First-principles data

MgCd(SCN)4 [Pc]
functional: r2SCAN meta-GGA
calculated density: 1.88 g/cm^3
energy relative to competing phases: 272 meV per atom
cohesion energy: 4.67 eV per atom

ZrGa2Al [I4/mmm]
functional: r2SCAN meta-GGA
electrical resistivity of a square nanowire 8 nm wide at 300 K (r2SCAN): 24.9 uOhm cm

CaBiS2I [C2/m]
functional: r2SCAN meta-GGA
maximum eigenvalue of the hole effective-mass tensor: 3.71 m0
energy separation to the next band at the valence band maximum: 0.28 eV
minimum energy separation to the next conduction band for states near the CBM: 0.64 eV
smallest separation ΔE_min to the next band for near-edge hole states: 0.16 eV
electron effective mass averaged in the layer plane from r2SCAN: 0.32 m0

Lu5Ge3 [P6_3/mcm]
functional: r2SCAN, from the Fermi surface
mean plasma energy ħω_p: 2.01 eV

Si(OH)F3 [Pc]
functional: r2SCAN+rVV10
magnetic moment: 0.00 μ_B/atom

PbSbO2Cl [Cmcm]
functional: HSE06 hybrid DFT
ion-clamped dielectric constant: 4.94
minimum optical phonon frequency at q = 0: 50 cm^-1
frequency of the highest optical mode at the Γ point (LO–TO splitting included): 619 cm^-1

ThPtIn [P-62m]
functional: r2SCAN meta-GGA
formation energy per atom: -1.08 eV per atom

K2PdBr4 [P4/mmm]
functional: HSE06+D3
magnetic moment: 0.00 μ_B/atom

BaIrH3 [I4/mcm]
functional: a learned potential, harmonic, on a structure that the potential relaxed and DFT didn't
frequency of the softest zone-centre optic mode with a machine-learning interatomic potential (negative when imaginary): 84 cm^-1
ML-potential frequency of the top Gamma-point phonon excluding the LO shift: 1858 cm^-1
lowest cell-doubling zone-boundary phonon frequency (MLIP, imaginary modes shown as negative): 15 cm^-1
wavenumber of the largest imaginary mode from a machine-learned force field (written as negative, 0 if absent): -19 cm^-1
upper limit of the phonon spectrum predicted by an ML potential: 1860 cm^-1

A15 Ta3Sn
functional: r2SCAN meta-GGA
formation energy per atom: -0.08 eV per atom

rutile ZnF2, nonmagnetic calculation
functional: r2SCAN meta-GGA
calculated density: 4.96 g/cm^3
cohesion energy: 3.67 eV per atom
expt.: ZnF2 (P42/mnm): density = 4.95 g/cm³ (298 K), cohesive energy = 3.63 eV per atom (heats of formation)

PbBr2Cl2 [C2/m]
functional: HSE06 hybrid DFT
calculated energy gap: 3.01 eV

CsScP2O7 [R3m]
functional: r2SCAN meta-GGA
magnetic moment: 0.00 μ_B/atom

BiAlO3 [P4mm]
functional: r2SCAN meta-GGA
formation energy per atom: -2.27 eV per atom

Bi2NbO4(AsO4) [I-4]
functional: r2SCAN meta-GGA
magnetic moment: 0.00 μ_B/atom

LaNi2 [P6/mmm]
functional: r2SCAN meta-GGA
formation energy per atom: -0.26 eV per atom
expt.: LaNi2 (phase not stated): formation enthalpy = -59.9 kJ/mol, or -0.207 eV/atom

ErTl3 [Pm-3m]
functional: PBEsol, at 300 K with vibrations
mean atomic volume at T = 300 K from the PBEsol functional with lattice vibrations: 25.68 A^3/atom
expt.: volume = 25.32 Å³/atom (diffraction)

Pd3Cd [I4/mmm]
functional: anisotropic Eliashberg theory in PBEsol
T_c (aniso. Eliashberg): 0.1 K

CaMg2As2 [P-3m1], temperature: 300, grain: 50
functional: Boltzmann equation in PET-MAD, on a structure that the potential relaxed and DFT didn't
mean lattice thermal conductivity κ_L at 300 K (BTE, machine learning potential): 6.60 W/(m K)
lattice thermal conductivity along the most conductive direction at 300 K from the Boltzmann transport equation with a machine-learned potential: 7.17 W/(m K)
MLIP-BTE phonon thermal conductivity at 300 K, minimised over all directions: 5.46 W/(m K)
highest-to-lowest directional ratio of lattice thermal conductivity κ_l at 300 K obtained by solving the BTE with a machine learning potential (MLP): 1.31
direction-averaged LTC in the isotopically pure limit at 300 K (MLP-based phonon BTE): 6.70 W/(m K)
mean relative phonon linewidth at 300 K (BTE, machine-learning potential): 1.1 %

YCuSi [P-6m2]
functional: r2SCAN meta-GGA
electrical resistivity of a square nanowire 8 nm wide at 300 K (r2SCAN): 35.2 uOhm cm

Hg3Sb2F12 [P-1]
functional: HSE06 hybrid DFT
calculated smallest direct gap: 3.02 eV

BaMg4SiSb2 [R-3m]
functional: r2SCAN meta-GGA
calculated density: 3.73 g/cm^3
energy relative to competing phases: 19 meV per atom
cohesion energy: 2.99 eV per atom

SrRhHgH [P-6m2]
functional: phonons alone in PBEsol, at 300 K
electron MFP at 300 K: 16.9 nm

NbOI2 [P-1]
functional: r2SCAN+rVV10
remark: without LO-TO splitting
highest phonon wavenumber at q = 0 (without LO–TO splitting): 438 cm^-1
expt.: NbOI2 (C2): highest zone-centre phonon = 612 cm⁻¹ (Raman)